Calculated properties

DFT-r2SCAN gives the (110) surface of Li2In3Ge3 [Imm2] a work function Φ of 3.89 eV.
In the lab, Ca2N (R-3m) shows a work function of 3.5 eV (photoemission). DFT-r2SCAN predicts that the Ca2N(10-17) surface [R-3m] has a work function Φ of 2.47 eV.
DFT-r2SCAN predicts that the (100) surface of LiAuAl2 [Fm-3m] has a work function Φ of 3.44 eV.
DFT-r2SCAN predicts that the WSi(11-20) surface [P-6m2] has a work function Φ of 4.76 eV.
DFT-r2SCAN gives the WH2(11-20) surface [P6_3mc] a work function Φ of 4.43 eV.
DFT-r2SCAN gives the (010) surface of CuPS [Pnma] a work function Φ of 5.28 eV.
DFT-r2SCAN predicts that the LiGa2Al(2 1 1) surface [P4/mmm] has a work function Φ of 4.02 eV.
DFT-r2SCAN predicts that the CoO2(1 2 1) surface [Pbcn] has a work function Φ of 6.36 eV.